crystal  space group  case  method  cell volume per atom [A^3/atom]  experimental value
SrZn5  P6/mmm  -  optB88-vdW  18.8  SrZn5 (Pnma): volume 19.59 Å³/atom (diffraction)
NbMoCuAl5  Pmm2  -  r²SCAN  14.9  -
Hf5TiS6  P-62m  -  r²SCAN  16.8  -
Bi2CrInO6  R3  -  HSE  13.2  -
ZnO  I4cm  -4.5% biaxial strain in the (110) plane  r²SCAN  12.6  unstrained ZnO (P63mc): volume 11.90 Å³/atom (293 K, diffraction)
La4Sc  R-3m  at 2 GPa  GGA-PBEsol  29.7  -
Cu2HgGeSSe3  Cm  at 2 GPa  r²SCAN  21.7  -
ilmenite-type CaSnO3  -  -1% uniaxial strain along [11-20]  rigid-ion Morse (force field)  13.3  unstrained CaSnO3 (R-3): volume 13.29 Å³/atom (diffraction)
MoSbBi  I4/mmm  -  rVV10  26.5  -
Zn3AsBr3  Pm  -  OFR2  26.5  -
CdGe2Cl6  C2/m  -  rVV10  25.5  -
YSH  P-6m2  +0.8% biaxial strain in the (11-20) plane  GGA-PBEsol  14.7  -